Calculated properties

DFT (PBE) run on gahnite (ZnAl₂O₄) finished: formation energy from the elements = -2.63 eV atom⁻¹ [measured: formation enthalpy = -2071.1 kJ/mol, or -3.0665 eV/atom (cubic, 298 K)]
DFT-LDA run on monoclinic RhCo (space group No. 12), (100) facet, d_slab = 16.6 Å (remark: doubtful: it includes the strain energy of another functional's geometry) finished: surface energy γ = 2.76 J m⁻²
HSE06@PBE run on α-MgCl2 (space group R-3m), sheet, 3 layers finished: ionization potential = 9.09 eV
DFT (PBE) run on AuBe5-type ZrNi₅ (space group No. 216) finished: a-axis length = 6.707 Å [measured: a = 6.708 Å (powder, X-ray diffraction)]
DFT (PBEsol) run on rhombohedral Li₂HCl (space group No. 166), (11-20) facet, d_slab = 8.3 Å finished: surface energy γ = 0.35 J m⁻²
DFT-LDA run on 2H-MoTe2 (space group P63/mmc), sheet, 3 layers finished: ionization potential = 4.98 eV [measured: MoTe2 (P63/mmc): ionisation energy = 4.9 eV ((0001) face, photoemission)]
r2SCAN meta-GGA run on Hf2CN (space group R-3m) finished: near-Fermi-level density of states (DOS, window half-width ≈ 0.4 eV) = 0.197 states/eV per atom
PBEsol+D3(BJ) run on orthorhombic tridymite (SiO₂) (space group No. 20), (110) facet, d_slab = 13.1 Å finished: ionization potential = 6.47 eV [measured: SiO2 (amorphous): ionisation energy = 9.4 eV]
HSE06@PBE run on monoclinic Sn₂Pt₂S₇Se (space group No. 8), 2D sheet, 2 ML (remark: doubtful) finished: ionization potential = 6.88 eV
HSE06@PBE run on alpha-CsCl (space group No. 221), (110) facet, d_slab = 14.4 Å finished: theoretical VBM–CBM gap = 5.67 eV [measured: bulk CsCl (Pm-3m): band gap = 8.3 eV]
PW91 run on α-quartz GeO₂ (space group No. 152), (0001) facet, d_slab = 9.6 Å finished: surface energy γ = 0.69 J m⁻²
r2SCAN meta-GGA run on chalcopyrite BeSnAs₂ (space group No. 122), Al-on-Sn substitution, 1/8 substitution finished: energy of substitution = -0.32 eV